First-principles data

hexagonal magnesium titanium boride MgTiB4 [P6/mmm] by DFT-r2SCAN → V/N 9.1 Å³/atom
rhombohedral indium(II) sulfide [R-3m] by DFT-r2SCAN → V/N 23.8 Å³/atom; vs measured: InS (Pnnm): volume = 23.29 Å³/atom (diffraction)
LiBe2GaSe4 [I-42m] by r2SCAN+rVV10 → V/N 19.6 Å³/atom
tetragonal HfAu4 intermetallic [I4/m] by DFT-PBEsol → V/N 17.4 Å³/atom
trigonal As8Sb6Si8Te9 [P312] by rev-vdW-DF2 → V/N 28.9 Å³/atom
rhombohedral CaAl3 intermetallic [R-3m] by DFT-r2SCAN → V/N 20.2 Å³/atom
orthorhombic As2Ni6Sb4Sr3 [Immm] by DFT-r2SCAN → V/N 20.0 Å³/atom
rhombohedral zinc carbodiimide [R-3m] by DFT-r2SCAN → V/N 10.6 Å³/atom; vs measured: ZnCN2 (I-42d): volume = 13.16 Å³/atom (293 K, diffraction)
triclinic ClMoReS3 [P-1] by r2SCAN+rVV10 → V/N 19.0 Å³/atom
hexagonal beryllium tungsten nitride BeWN2 [P63mc] by DFT-r2SCAN → V/N 8.9 Å³/atom
orthorhombic Be2GeP4Sn [P2221] by DFT-r2SCAN → V/N 18.7 Å³/atom
triclinic Ge4O11Te [P-1] by DFT-r2SCAN → V/N 9.7 Å³/atom
WPt [Pmma] by DFT-r2SCAN → V/N 15.2 Å³/atom
Pt3Hf2SnS12 [C2/m] by r2SCAN+rVV10 → V/N 21.3 Å³/atom
orthorhombic yttrium beryllium oxide Y2BeO4 [Pnma] by DFT-r2SCAN → V/N 13.0 Å³/atom; vs measured: volume = 12.98 Å³/atom (diffraction)
orthorhombic CrHfO6Sb [Pnc2] by r2SCAN+U → V/N 11.2 Å³/atom
rhombohedral zinc zirconate [R-3c] by r2SCAN+rVV10 → V/N 11.9 Å³/atom
cubic protactinium carbide [Fm-3m] by DFT-r2SCAN → V/N 16.4 Å³/atom
orthorhombic potassium cuprate(III) [Pmmm] by DFT-r2SCAN → V/N 14.0 Å³/atom; vs measured: KCuO2 (Cmcm): volume = 17.33 Å³/atom (diffraction)
orthorhombic CaFe2Na3O12P3 [Cmcm] by r2SCAN+U → V/N 11.5 Å³/atom
monoclinic Ga4GeSe2Te2 [C2] by r2SCANh → V/N 26.9 Å³/atom
WTe3O9 [P-3] by r2SCAN+rVV10 → V/N 14.4 Å³/atom
tetragonal sodium barium oxide Na2BaO [P4/nmm] by DFT-r2SCAN → V/N 29.2 Å³/atom
hexagonal praseodymium cadmium phosphide PrCd3P3 [P63/mmc] by DFT-r2SCAN → V/N 24.1 Å³/atom; vs measured: volume = 23.51 Å³/atom (diffraction)